Q: What does LDA give for the (010) surface of K2PtS2 (space group Immm) (13.7 Å film)?
A: The EA is 3.68 eV.

Task: estimate the PBEsol result for rock-salt InN (space group Fm-3m).
Answer: electronic DOS in a window of about ±0.4 eV centered on the Fermi energy 0.027 states/eV per atom

Task: estimate the PBE result for CdZn$_{3}$Mg$_{2}$O$_{6}$ (space group Cm, monoclinic).
Answer: theoretical density 4.813 g/cc, mean NN distance 2.008 angstrom, unit cell dimension a 12.18 angstrom, unit-cell parameter b 3.338 angstrom, unit-cell edge length c 7.941 angstrom and lattice angle β of the conventional cell 104.5 degrees

Task: estimate the LDA result for the (110) ordered K$_{0.5}$Na$_{0.5}$Au surface (space group P4/mmm, tetragonal) (5.3 Å thick film).
Answer: electronic DOS in a window of about ±0.2 eV centered on the Fermi energy 0.184 states/eV per atom

Task: estimate the PBE result for the (001) scheelite-type ReAgO$_{4}$ surface (14.5 Å thick film).
Answer: surface energy σ 0.16 J m⁻²

Q: What does PBEsol give for a neutral vacancy on the ruthenium sublattice (V$_{\mathrm{Ru}}$) in L21 SnFeRu$_{2}$ (supercell size: 32 atoms, reference: pure elements)?
A: The ΔE$_{f}$ is 0.51 eV.

Q: What does PBEsol give for the (10-10) surface of GaAl5N6 (space group P31m) (4.7 Å film)?
A: The ionisation energy is 5.47 eV.

Q: What does PBE0@PBE give for a sheet of WMoSe4 (space group Cm) (1 layer)?
A: The calculated E$_{g}$ is 2.77 eV.
In the lab, Mo0.5W0.5Se2 (monolayer, P63/mmc) shows an optical gap of 1.63 eV (monolayer, 12 K, photoluminescence).

Task: estimate the r2SCAN result for the (010) InBr surface (space group Cmcm, orthorhombic) (6.0 Å thick film) (remark: doubtful: it includes the strain energy of another functional's geometry).
Answer: surface energy σ 0.09 J m⁻²

Task: estimate the PBEsol result for Ti$_{2}$GeO$_{6}$ (space group C2, monoclinic) (remark: doubtful: the cell and its end members may not have kept one structure).
Answer: E$_{mix}$ (ref. TiO$_{2}$ and GeO$_{2}$, both P3221) 2.981 meV per atom

Q: What does PBE+D3(BJ) give for HfZrBr4Cl4 (space group P2)?
A: The V/N is 30.0 A^3/atom.

Task: estimate the r²SCAN+rVV10 result for the (100) NiTiSi$_{2}$ surface (space group Pmn2$_{1}$, orthorhombic) (9.5 Å thick film).
Answer: electronic DOS in a window of about ±0.2 eV centered on the Fermi energy 0.440 states/eV per atom

Q: What does PBE give for ordered Sc$_{0.25}$In$_{0.25}$Al$_{0.5}$N (space group R$\bar{3}$m, rhombohedral) (remark: without LO-TO splitting)?
A: The highest optical phonon frequency at Γ is 703 1/cm.

Q: What does PBEsol+D3 give for the (11$\bar{2}$0) ordered Cd$_{0.25}$Zn$_{0.75}$O surface (space group P3m1, trigonal) (6.7 Å thick film)?
A: The EA is 4.52 eV.

Task: estimate the PET-MAD-S 1.6 (machine-learned potential) result for the (010) ordered Sc$_{0.5}$In$_{0.5}$N surface (space group C2/m, monoclinic) (4.8 Å thick film).
Answer: surface energy σ 2.56 J m⁻²

Q: What does PBE give for a neutral vacancy on the germanium sublattice (V$_{\mathrm{Ge}}$) in ZnGeNAs (space group P3m1, trigonal) (calculated in a cell of 36 atoms) (remark: doubtful: the moment doesn't fit the electron count, so bands are partly filled on this k-mesh)?
A: The calculated E$_{LUMO}$ − E$_{HOMO}$ is 0.000 eV.

Task: estimate the PBE+D3(BJ) result for a sheet of β-GaSe (space group P63/mmc) (2 layers).
Answer: ionisation energy 5.50 eV
In experiments on GaSe (P-6m2), the ionisation energy is 5.4 eV (ultraviolet photoemission in ultrahigh vacuum).

Q: What does PBEsol give for the (11$\bar{2}$0) Nb$_{2}$SC MAX phase surface (8.2 Å thick film)?
A: The electron work function is 4.10 eV.

Q: What does LDA give for the (001) Sc$_{4}$YN$_{5}$ surface (space group I4/m, tetragonal) (4.6 Å thick film)?
A: The ionisation energy is 3.57 eV.

Q: What does PBEsol give for ordered Hf$_{0.25}$Zr$_{0.75}$O$_{2}$ (space group I$\bar{4}$2m, tetragonal) (remark: doubtful)?
A: The mean NN distance is 2.066 angstrom and the average distance from Hf to its 4 nearest neighbors is 2.081 angstrom.

Task: estimate the r2SCAN result for a neutral hydrogen interstitial defect (H$_{\mathrm{i}}$) in ordered Al$_{0.5}$Ga$_{0.5}$N (space group P3m1, trigonal) (supercell size: 36 atoms, reference: pure elements) (remark: doubtful: it includes the strain energy of another functional's geometry).
Answer: ΔE$_{f}$ 3.64 eV

Q: What does WC give for a neutral vacancy on the lanthanum sublattice (V$_{\mathrm{La}}$) in L12 Pd$_{3}$La (space group Pm$\bar{3}$m, cubic) (supercell size: 32 atoms, chemical potential limit: Pd-rich) (remark: doubtful: it includes the strain energy of another functional's geometry)?
A: The ΔE$_{f}$ is 2.84 eV.

Task: estimate the PBE result for the (100) surface of GeAs (space group I4mm) (9.3 Å film) (remark: doubtful).
Answer: electronic DOS in a window of about ±0.2 eV centered on the Fermi energy 0.432 states/eV per atom

Q: What does PBEsol give for the (100) HgAg$_{2}$SiTe$_{4}$ surface (space group I$\bar{4}$2m, tetragonal) (9.4 Å thick film)?
A: The EA is 4.79 eV.